Simulation summary

Calculations on NiAs-type CuSn with LAK yield a volume of 19.8 Å³ per atom. Experiment gives it a volume of 19.33 Å³/atom (diffraction).
Calculations on monoclinic Ge2SiN4 (P21/m, no. 11) (+1.5% biaxial strain in the (001) plane) with DFT-PBEsol yield a volume of 11.9 Å³ per atom.
With DFT-PBEsol, we obtain for trigonal HgZnS2 (P3m1, no. 156) a volume of 22.2 Å³ per atom.
Calculations on tetragonal SrHg2PAs (P4mm, no. 99) with DFT-PBEsol yield a volume of 27.2 Å³ per atom.
With DFT-PBE, we obtain for orthorhombic YFeCu (Imma, no. 74) (+1% biaxial strain in the (001) plane) a volume of 16.6 Å³ per atom.
With GFN1-xTB (tight binding), we obtain for orthorhombic Ga3PAs2 (Imm2, no. 44) a volume of 23.4 Å³ per atom.
Calculations on Ru2PtNi (P-6m2) with PET-OMat-S (machine-learned potential) yield a volume of 13.6 Å³ per atom.
Calculations on rhombohedral Ga5P2As3 (R3m, no. 160) (-4.5% biaxial strain in the (0001) plane) with GFN1-xTB (tight binding) yield a volume of 21.9 Å³ per atom.
With DFT-r2SCAN, we obtain for tetragonal HfSiSe (P4/nmm, no. 129) a volume of 18.1 Å³ per atom. As measured, it has a volume of 18.27 Å³/atom (diffraction).
With PBE+D3(BJ), we obtain for WO2 (P63/mmc) a volume of 11.5 Å³ per atom. In the lab, WO2 (P21/c) shows a volume of 11.09 Å³/atom (diffraction).
With PBE+D4, we obtain for BiSb (P2/m) a volume of 32.4 Å³ per atom.
Calculations on ferroelectric LiTaO3 (R3c, no. 161) with MACE-MPA-0 (machine-learned potential) yield a volume of 10.9 Å³ per atom. In experiments on it, the volume is 10.57 Å³/atom (293 K, diffraction).